DFT results

crystal	space group	system	method	remark	result	measured
NbSnS<sub>4</sub> (niobium tin sulfide)	-	two-dimensional crystal	r2SCAN	-	density of states within about 0.4 eV of the Fermi level 0.345 states/eV per atom; mean in-plane Young's modulus of the sheet 69.28 N/m	-
(100) Hf<sub>2</sub>CSi surface	Pmn2<sub>1</sub>, orthorhombic	d<sub>slab</sub> = 9.6 Å	PBEsol	-	work function 4.10 eV	-
KRb3NiHgO4	Amm2	-	PBE	doubtful	mean distance from Hg to its 2 nearest neighbours 1.986 Å	-
NiZnAl4	I422	(100) surface, 6.0 Å film	LDA	-	density of states within about 0.2 eV of the Fermi level 0.418 states/eV per atom	-
RbGeCl3	P21/m	(100) surface, 21.9 Å film	HSE06@PBE	-	electron affinity 1.80 eV	-
zinc-blende TiC	F-43m	neutral Ti vacancy, 32-atom cell, Ti-rich	r2SCAN	doubtful: it includes the strain energy of another functional's geometry	formation energy 8.67 eV	-
hexagonal WSi<sub>2</sub>	P6<sub>2</sub>22, hexagonal	W-site Mo, on 1 of 9 sublattice sites	HSE06	-	computed widest gap near the Fermi level 0.458 eV; computed gap between filled and empty levels 0.458 eV	WSi2 (hexagonal, P6222): band gap 0.4 eV (film, thermal gap from intrinsic region above 800 K, metastable phase, sheet resistivity vs temperature)
HfTe<sub>2</sub> (hafnium telluride)	P-3m1, trigonal	two-dimensional crystal, 3-layer stack	LDA	-	cleavage energy 0.32 J/m²	-
HfPdSi (hafnium palladium silicide)	-	(001) thin film, approximately 11 Å thick	HSE06	-	computed band gap 0.00 eV	-
6H-PbI<sub>2</sub>	P3m1, trigonal	I-site Te (site 3 of 6), on 1 of 24 sublattice sites	r2SCAN+rVV10	-	computed widest gap near the Fermi level 2.230 eV; computed gap between filled and empty levels 0.035 eV	undoped PbI2 (P-3m1): band gap 2.32 eV (298 K, direct)
(11-20) In<sub>2</sub>AsSb surface	P3m1, trigonal	d<sub>slab</sub> = 8.9 Å	HSE06	-	computed smallest direct gap 1.572 eV	InAs0.50Sb0.50 (alloy, zinc blende, F-43m): band gap 0.11 eV (film, 5 K, magneto-infrared transmission)
MgZnO<sub>2</sub> (magnesium zinc oxide)	R-3m, rhombohedral	(11-20) face, d<sub>slab</sub> = 9.1 Å	rSCAN	-	ionization energy 5.13 eV	-
HfSiC<sub>2</sub>	P3m1, trigonal	-	PET-OMat-S (machine-learned potential)	doubtful: the cell is unstable against strain in DFT	shear modulus (Hill average) 38.53 GPa; Young's modulus (Hill average) 107.1 GPa; elastic constant C11 281.3 GPa; elastic constant C12 97.21 GPa; elastic constant C13 87.05 GPa; elastic constant C33 356.7 GPa	-
CaCl<sub>2</sub> (calcium chloride)	-	(001) thin film, thickness of about 10 Å, with substitution of the outermost Ca by Ba	r2SCAN	-	electron affinity 0.72 eV	-
intermetallic Fe<sub>2</sub>Ni	P-3m1, trigonal	-	PBE	-	lattice constant a 4.028 Å; lattice constant c 2.461 Å; density 8.180 g/cm³; mean distance to the nearest neighbour 2.453 Å; shortest distance between two atoms 2.448 Å	-
(001) orthorhombic PdSi surface	-	d<sub>slab</sub> = 12.1 Å	RPBE	-	density of states within about 0.2 eV of the Fermi level 0.422 states/eV per atom	-